Computed values

Ta$_2$W$_3$CrC$_6$ (tantalum tungsten chromium carbide) in Cm was studied in PBEsol, where its calculated band gap equals 0.00 eV.
In the lab, unstrained CsSnI3 (Pnma) shows a volume of 43.59 Å³/atom (300 K, diffraction). alpha-caesium tin iodide in Pm$\bar{3}$m (under uniaxial strain of +1.6% in the [001] direction) was studied in PW91, where its volume equals 50.5 Å³ per atom.
InGaAl2Se6 in Pm (+4.5% shear strain between [001] and [010]) was studied in GLLB-SC, where its calculated band gap equals 2.01 eV.
Within PET-MAD-S 1.6 (machine-learned potential), ordered Mg$_{0.5}$Zn$_{0.5}$Se in R$\bar{3}$m (under 0.5 GPa pressure) is found to have a lowest optical phonon at the zone centre (negative if imaginary) of 67.00 cm⁻¹.
Measurements on unstrained PdFe (CuAuI type, P4/mmm) find an ordered moment of 2.85 μB (for Fe). Within BLYP, the Pd-Fe compound PdFe in P4/mmm (lattice fixed to that of NiFe) is found to have a density of states within about 0.2 eV of the Fermi level of 0.881 states/eV per atom, a spin polarisation near the Fermi level of 20.67 % and a largest spin moment on one atom of 1.869 μB.
LiFeC2O6 in R32 (-1.5% uniaxial strain along [0001]) was studied in PBE, where its magnetic moment equals 0.50 μB per atom.
Within LDA, Zn2HgBeTe4 in C2 (+2.4% biaxial strain in the (001) plane) is found to have an electron effective mass of 0.07 electron masses.
Within r2SCAN+SOC, MoTiN$_2$ (molybdenum titanium nitride) in P$\bar{6}$m2 is found to have a density of states within about 0.2 eV of the Fermi level of 0.559 states/eV per atom and a mean Fermi velocity of 2.409 10⁵ m/s.